Computed values

beryllium mercury magnesium telluride (BeHg2Mg2Te5) in R3m, rhombohedral was studied in PBE (remark: doubtful: the gap is so narrow that the bands may be inverted), where its hole effective mass mh* harmonically averaged over directions equals 0.094 mₑ. Within LDA, BeMnSeS in Pmm2 (remark: not the ground state) is found to have a max. atomic spin moment ms of 4.031 Bohr magnetons. MnP-type nickel monosilicide was studied in GFN1-xTB (tight binding) (remark: doubtful: it relaxed to a cell whose proportions differ from the given one's by over 8%), where its average volume per atom equals 14 A^3/atom. As measured, it has a volume of 12.10 Å³/atom (diffraction). Hg4SSe2Te in P3m1, trigonal was studied in PET-OMAD-S (machine-learned potential), where its elastic constant C44 equals 11.20 GPa, its Poisson's ratio (Hill) equals 0.376, its longitudinal sound velocity vl (polycrystalline) equals 2.866 km s⁻¹, its S-wave velocity of the polycrystalline material equals 1.279 km s⁻¹ and its Debye temperature from elastic constants equals 139.3 K. Within PBE, TiTaMo2 in Fm-3m is found to have an average volume per atom of 16 A^3/atom. Within MACE-MPA-0 (machine-learned potential), the Mn-Co-Pd-Ni compound MnCoPd3Ni3 in P-4m2, tetragonal (remark: not the ground state) is found to have an elastic constant C44 of 97.77 GPa. Cu2PF in P-4m2 was studied in revPBE, where its average volume per atom equals 15 A^3/atom. indium gallium aluminum antimonide (InGaAl2Sb4) in Pmm2, orthorhombic (at a pressure of 4 GPa) was studied in PBEsol, where its longest Sb bond length in the first coordination shell equals 2.748 angstrom and its volume change equals -6.551 %. Within GFN1-xTB (tight binding), Al3P2As in P3m1, trigonal (at the lattice parameters of Ga3P2As) (remark: without LO-TO splitting) is found to have a highest phonon wavenumber at q = 0 (without LO–TO splitting) of 372 cm-1. Within MACE-MPA-0 (machine-learned potential), cubic titanium hydride (at a pressure of 3 GPa) is found to have an average volume per atom of 7 A^3/atom. Experimentally, TiH2 (Fm-3m) at ambient pressure has a volume of 7.25 Å³/atom (diffraction). Within PBE+D3(BJ), SnMgSeTe in R3m, rhombohedral is found to have an average volume per atom of 32 A^3/atom. Within PBE, CrBrCl in P4/nmm, tetragonal is found to have a formation energy from the elements of -0.4 eV/atom. Within LDA (VWN), gallium aluminum nitride (Ga2AlN3) in P3m1, trigonal (ε_[11-20] = +3%, uniaxial) is found to have a calculated band gap of 2.3 eV. Measurements on Ga2AlN3 (alloy, P63mc) find a band gap of 4.09 eV (film, photoluminescence peak). Within PBE0, scandium indium aluminum nitride (ScIn2AlN4) in C2, monoclinic is found to have a calculated band gap of 3.2 eV. Within PBEsol, hafnium zirconium titanium oxide (HfZr2TiO8) in I-4, tetragonal (ε_[001] = +1%, uniaxial) is found to have an effective mass of electrons of 2.80 mₑ. Within PBE, lanthanum bismuth iron oxide (LaBiFe2O6) in R3, rhombohedral (-2% (0001) biaxial strain) is found to have a max. atomic spin moment ms of 3.666 Bohr magnetons and an average of the two in-plane principal stresses (tension taken as positive) of -6.164 GPa.